DFT results

ThP2 (P4/nmm)
functional: r2SCAN+SOC
average volume per atom: 22 Å3/atom

tetragonal LaMnAu2 (P4/mmm, #123), -1% biaxial strain in the (001) plane
functional: GGA-PBEsol
DOS within ~0.2 eV of EF: 0.633 states/eV per atom
⟨vF⟩: 4.567 10⁵ m/s
near-EF spin polarization: -17.13 %
largest atomic spin magnetic moment: 3.909 Bohr magnetons
energy relative to the unstrained structure: 1.243 meV atom⁻¹
average in-plane stress (σxx + σyy)/2 (tensile > 0): -1.092 GPa

monoclinic CoAs2
functional: optB88-vdW
average volume per atom: 16 Å3/atom
experimental value: volume = 15.42 Å³/atom (diffraction)

orthorhombic HfZrVN3 (Imm2, #44), -2% biaxial strain in the (001) plane
functional: GGA-PBEsol
distance from N to its farthest first-shell neighbor: 2.292 Å
relative change in the (001) interplanar spacing: 1.647 %

HfZrNbN3 (P3m1), +2.4% biaxial strain in the (0001) plane, other dimensions held
functional: r²SCAN
average distance from each atom to its closest neighbor: 2.260 Å
shortest Hf nearest-neighbour distance: 2.236 Å
distance from Hf to its farthest first-shell neighbor: 2.291 Å

rhombohedral CaMgPt3O8 (R3m, #160)
functional: MACE-MPA-0 (machine-learned potential)
bulk elastic modulus: 119 GPa

hexagonal Ta5Si3 (P63/mcm)
functional: LAK
DOS within ~0.4 eV of EF: 0.536 states/eV per atom

ScGaN2 (R-3m), on the lattice of InGaN2
functional: GGA-PBE
effective mass of electrons: 0.53 m_e

monoclinic Cs2HgCl4 (P2_1, #4), -1.6% biaxial strain in the (010) plane
functional: PBEsol+D3(BJ)
remark: doubtful: it relaxed to a cell whose proportions differ from the given one's by over 8%
average volume per atom: 31 Å3/atom
experimental value: unstrained Cs2HgCl4 (Pnma): volume = 35.14 Å³/atom (diffraction)

trigonal Zn2PCl (P3m1, #156), +2% biaxial strain in the (0001) plane
functional: PBEsol+D3(BJ)
average volume per atom: 21 Å3/atom

rhombohedral Tl3AsS3 (R3m, #160)
functional: rSCAN
remark: doubtful: it includes the strain energy of another functional's geometry
ΔEf: -0.4 eV per atom

CaTaO3 (I4/mcm)
functional: LDA
ΔEf: -3.3 eV per atom

monoclinic SnGeSb4Te8 (Cm, #8), -2% uniaxial strain along [001]
functional: GGA-PBE
energy relative to the unstrained structure: 3.091 meV atom⁻¹
stress along the uniaxial loading direction (positive for tension): -1.554 GPa

orthorhombic ZrPtSi (Pnma, #62), +3.6% shear strain between [001] and [010]
functional: GGA-PBE
energy relative to the unstrained structure: 7.394 meV atom⁻¹
shear stress: 3.971 GPa

orthorhombic ZrMo2HfSi4 (Pmm2, #25), at 4 GPa
functional: GGA-PBE
DOS within ~0.2 eV of EF: 0.408 states/eV per atom

orthorhombic Ti6AlInC2 (Pmma, #51)
functional: GGA-PBEsol
DOS within ~0.4 eV of EF: 0.667 states/eV per atom

cubic perovskite SnHfO3
functional: GGA-PBEsol
hole conductivity effective mass (directional harmonic mean): 0.372 m_e
Voigt–Reuss–Hill shear modulus: 87.35 GPa
Hill Young's modulus EH: 225.9 GPa
C11: 360.1 GPa
C12: 92.76 GPa

trigonal Hf2ZrTiSe8 (P-3m1, #164), +2.4% biaxial strain in the (0001) plane, other dimensions held
functional: r2SCAN+D3(BJ)
average distance from each atom to its closest neighbor: 2.664 Å
shortest Ti nearest-neighbour distance: 2.610 Å
distance from Ti to its farthest first-shell neighbor: 2.610 Å

NaAgB2H8 (P3m1)
functional: GW (G0W0@PBE)
calculated band gap Eg: 5.5 eV

tetragonal Pb2ZnTe3 (I4/mmm, #139)
functional: r²SCAN
a-axis length: 4.539 Å
cell parameter along the c axis: 18.46 Å
D_calc: 7.529 g/cm3
average distance from each atom to its closest neighbor: 2.885 Å
shortest Te nearest-neighbour distance: 2.726 Å
distance from Te to its farthest first-shell neighbor: 3.210 Å

GaS, sheet, -1.5% uniaxial strain in its plane, at right angles to a shortest lattice vector
functional: PBE+SOC
electron affinity (EA): 3.8 eV

trigonal In2GaN3 (P-3m1, #164), +0.75% biaxial strain in the (10-10) plane
functional: PET-OMAD-S (machine-learned potential)
energy relative to the unstrained structure: 1.232 meV atom⁻¹
average in-plane stress (σxx + σyy)/2 (tensile > 0): 2.302 GPa

trigonal VTiSSe3 (P3m1, #156)
functional: LDA
net spin moment: 0.2 μB/atom

orthorhombic AlB3As4 (Imm2, #44)
functional: PBE+D3(BJ)
D_calc: 3.921 g/cm3
average distance from each atom to its closest neighbor: 2.011 Å
a-axis length: 3.516 Å
lattice parameter b: 13.81 Å
cell parameter along the c axis: 6.262 Å
avg. 1NN shell distance (As site): 2.013 Å